Crystal  Space group  Case  Method  Volume [Å³ per atom]  measured
CdSnS3  R-3  -  PET-OMat-S+D3(BJ) (machine-learned potential)  22.1  -
niobium arsenide (NbAs)  I41md  -  DFT-PBE  17.7  volume 17.39 Å³/atom (diffraction)
NaCl-type lutetium bismuthide  -  uniaxial [111] strain of +1.6%  DFT-PBEsol  29.0  -
alpha-Ti  P63/mmc  -  PET-MAD-S 1.6 (machine-learned potential)  17.4  volume 17.64 Å³/atom (diffraction)
cadmium cobaltite (CdCo2O4)  Pmmn  -  DFT-r2SCAN  10.6  -
Zn5SSe3Te  Imm2  -1.5% biaxial strain in the (001) plane  DFT (LDA)  22.3  -
Bi2Sb2S3Te3  Cm  uniaxial [010] strain of -0.75%  PET-MAD-S 1.6+D3(BJ) (machine-learned potential)  29.5  -
LaNi3  R-3m  -  PET-OMat-S (machine-learned potential)  15.2  volume 15.56 Å³/atom (diffraction)
Pd2LiBi  P4/mmm  P4/mmm configuration, 67% heteroatomic pairs  DFT-PBEsol  16.7  -
yttrium (Y)  Im-3m  at 6 GPa  DFT-PBEsol  27.7  Y (P63/mmc) at ambient pressure: volume 33.18 Å³/atom (diffraction)
C40 chromium disilicide  P6222  -  DFT-PBE  11.9  volume 12.02 Å³/atom (diffraction)
K2CuAs  Cmcm  -2.25% isotropic strain within the (001) plane  DFT-PBE  28.1  -
ordered Mg0.25Zn0.75O  P-4m2  uniaxial [110] strain of +4.5%  rigid-ion Morse (force field)  11.8  -
FeCo9  P-6m2  at 4.5 GPa  EAM (force field)  10.9  -
Hg3Sb2  Pn-3m  -  DFT-PBEsol  30.9  -
LiFe6Ge3Si  R3m  uniaxial [0001] strain of -2.4%  DFT-PBE  12.5  -